Computed values

crystal & space group & case & method & remark & result & observed \\
\hline
Ta$_{3}$WSi$_{8}$ & #5 & - & r²SCAN+D3(BJ)-ATM & - & DOS within ~0.4 eV of E$_{F}$ 0.420 states/eV per atom & - \\
Hf$_{4}$Zr$_{3}$C$_{3}$N$_{4}$ & #107 & ε_[100] = +2%, uniaxial & PBE & - & DOS within ~0.4 eV of E$_{F}$ 0.243 states/eV per atom; energy relative to the unstrained structure 6.004 meV per atom; σ$_{uniaxial}$ (tensile > 0) 8.010 GPa & - \\
MoCr$_{3}$O$_{8}$ & #10 & ε_[001] = -2.4%, uniaxial & revPBE & - & DOS within ~0.4 eV of E$_{F}$ 0.332 states/eV per atom; spin polarization near E$_{F}$ 64.15 %; largest local magnetic moment (spin contribution) 2.106 Bohr magnetons & - \\
TiRu$_{3}$O$_{8}$ & #12 & ε_[001] = -2%, uniaxial & LDA & - & DOS within ~0.4 eV of E$_{F}$ 0.692 states/eV per atom; energy relative to the unstrained structure 1.191 meV per atom; σ$_{uniaxial}$ (tensile > 0) -1.767 GPa & - \\
Ti$_{3}$O & #149 & - & PBE & - & DOS within ~0.4 eV of E$_{F}$ 0.631 states/eV per atom & - \\
HfWO4 & Pc & at 7.5 GPa & optB88-vdW & - & DOS within ~0.4 eV of E$_{F}$ 0.317 states/eV per atom & - \\
NbW$_{2}$MoSe$_{8}$ & #25 & (010) plane strained biaxially by -1.5% & r²SCAN+D3(BJ) & doubtful: the average over energy may be far from the value at the Fermi level itself, and can even change the other way & DOS within ~0.4 eV of E$_{F}$ 0.242 states/eV per atom & - \\
Hf$_{3}$Zr$_{3}$Al$_{6}$C$_{10}$ & #164 & ε_[0001] = -3%, uniaxial & PBE+rVV10L & - & DOS within ~0.4 eV of E$_{F}$ 0.093 states/eV per atom & - \\
SrAl$_{3}$Ga & #65 & - & PBE+D3(BJ) & - & DOS within ~0.4 eV of E$_{F}$ 0.286 states/eV per atom & - \\
L10 FePd & #123 & collinear AFM, moments changing sign from one (100) plane to the next & PBEsol & - & DOS within ~0.4 eV of E$_{F}$ 1.076 states/eV per atom; largest local magnetic moment (spin contribution) 2.844 Bohr magnetons; relative energy vs. the run started from ferromagnetic order 92.46 meV per Fe atom & FePd (P4/mmm): ordered moment 3.01 μB (for Fe, extrapolated from room temperature to 0 K, by neutron diffraction) \\
fcc Co & - & - & PBE & doubtful & DOS within ~0.4 eV of E$_{F}$ 2.286 states/eV per atom; highest phonon frequency at q = 0 for the cell used in the calculation 285.8 cm⁻¹ & - \\
NiCo2Te4 & Fd-3m & - & r²SCAN & - & DOS within ~0.4 eV of E$_{F}$ 0.418 states/eV per atom & - \\
BaLaCuBO5 & P4bm & +1.5% shear strain between [001] and [100] & PBEsol & - & DOS within ~0.4 eV of E$_{F}$ 0.102 states/eV per atom; energy relative to the unstrained structure 0.391 meV per atom; shear stress component 0.656 GPa & - \\
MgCo3Ni3Sn6 & Cmm2 & +1.6% biaxial strain in the (001) plane, other dimensions held & PBE & - & DOS within ~0.4 eV of E$_{F}$ 0.606 states/eV per atom; spin polarization near E$_{F}$ -9.69 %; largest local magnetic moment (spin contribution) 0.704 Bohr magnetons & - \\
Ti$_{6}$CN$_{5}$ & #12 & - & optB88-vdW & - & DOS within ~0.4 eV of E$_{F}$ 0.363 states/eV per atom & - \\
TlNb$_{4}$O$_{5}$F & #123 & - & PBEsol & - & DOS within ~0.4 eV of E$_{F}$ 0.244 states/eV per atom & - \\
PtCo$_{2}$NiSi$_{8}$ & #160 & - & LAK & - & DOS within ~0.4 eV of E$_{F}$ 0.200 states/eV per atom & - \\
Co3Ni4Ge4 & P3m1 & +0.5% biaxial strain in the (11-20) plane & LDA & - & DOS within ~0.4 eV of E$_{F}$ 0.846 states/eV per atom & - \\
RuCuAl$_{2}$ & #65 & (100) plane strained biaxially by -1% & optB88-vdW & - & DOS within ~0.4 eV of E$_{F}$ 0.297 states/eV per atom & - \\
Fe$_{3}$Co$_{4}$Pd$_{5}$ & #47 & using the Fe$_{3}$Co$_{4}$Ni$_{5}$ cell parameters & PBE & - & DOS within ~0.4 eV of E$_{F}$ 0.798 states/eV per atom; spin polarization near E$_{F}$ -40.77 %; largest local magnetic moment (spin contribution) 2.853 Bohr magnetons & - \\
NbWMo2S8 & P-6m2 & - & LDA & - & DOS within ~0.4 eV of E$_{F}$ 0.194 states/eV per atom & - \\
Mn$_{4}$ZnO$_{8}$ & #12 & (001) plane strained biaxially by +1.6% & PBE & - & DOS within ~0.4 eV of E$_{F}$ 0.324 states/eV per atom; spin polarization near E$_{F}$ 47.33 %; largest local magnetic moment (spin contribution) 3.461 Bohr magnetons; average in-plane normal stress (+ tensile, − compressive) 4.362 GPa & - \\
Sb$_{8}$Se$_{3}$Te & #156 & (0001) plane strained biaxially by -1.2% & PBEsol & doubtful & DOS within ~0.4 eV of E$_{F}$ 0.429 states/eV per atom & - \\
WMo2N3 & P-3m1 & - & LDA & - & DOS within ~0.4 eV of E$_{F}$ 0.452 states/eV per atom & - \\
SnPbSi & P3m1 & - & r²SCAN & - & DOS within ~0.4 eV of E$_{F}$ 0.248 states/eV per atom & - \\
Re3MoO12 & P4/mmm & - & r²SCAN & doubtful & DOS within ~0.4 eV of E$_{F}$ 0.203 states/eV per atom & - \\
TaMo$_{3}$S$_{8}$ & #187 & (0001) plane strained biaxially by +4.5% & PBE+D3(BJ) & - & DOS within ~0.4 eV of E$_{F}$ 0.198 states/eV per atom; energy relative to the unstrained structure 56.22 meV per atom; average in-plane normal stress (+ tensile, − compressive) 10.69 GPa & - \\
Sn$_{2}$Si$_{4}$C$_{3}$Ge$_{3}$ & #156 & - & PBE & - & DOS within ~0.4 eV of E$_{F}$ 0.109 states/eV per atom & - \\
Ti$_{3}$Ta$_{2}$Nb$_{3}$C$_{4}$ & #156 & - & r²SCAN & - & DOS within ~0.4 eV of E$_{F}$ 0.643 states/eV per atom & - \\
MgMn$_{4}$O$_{8}$ & #216 & - & LDA & - & DOS within ~0.4 eV of E$_{F}$ 0.428 states/eV per atom; spin polarization near E$_{F}$ -58.03 %; largest local magnetic moment (spin contribution) 2.618 Bohr magnetons & - \\
Re2PtGa & Pmmm & on the lattice of Mn2PtGa & PBEsol & - & DOS within ~0.4 eV of E$_{F}$ 0.871 states/eV per atom & - \\
Mo$_{4}$S$_{2}$Se$_{3}$Te$_{3}$ & #6 & ε_[100] = -0.75%, uniaxial & PBE+D3(BJ) & - & DOS within ~0.4 eV of E$_{F}$ 0.361 states/eV per atom; energy relative to the unstrained structure 0.511 meV per atom; σ$_{uniaxial}$ (tensile > 0) -0.991 GPa & - \\